Computed values

r2SCAN meta-GGA run on Cd4ZnTe5 (R3m), (11-23) surface finished: surface energy per unit area = 0.33 J m⁻²
r2SCAN meta-GGA run on W5Mo7 (P2/m, no. 10) finished: magnetic moment = 0.00 μ_B/atom
PBE0 run on NaIn7Si4F24 (P-43m, no. 215) finished: magnetic moment = 0.00 μ_B/atom
r2SCAN+U+rVV10 run on alpha-MnS (Fm-3m) finished: bulk modulus B = 86 GPa; vs experimental value: bulk modulus 81 GPa (298 K, isothermal)
HSE06 hybrid DFT run on Cs2AgAl3F12 (R-3m, no. 166) finished: calculated electronic band gap = 5.83 eV
r2SCAN+rVV10 run on RbAgHfTe3 (P21/m, no. 11) finished: volume per atom = 31.8 Å³/atom; vs experimental value: volume 31.51 Å³/atom (diffraction)
r2SCAN meta-GGA run on Ba3In3Al2 (Cmcm, no. 63) finished: heat of formation = -0.48 eV/atom
r2SCAN meta-GGA run on α′-Ga2S3 (Cc, no. 9) finished: magnetic moment = 0.00 μ_B/atom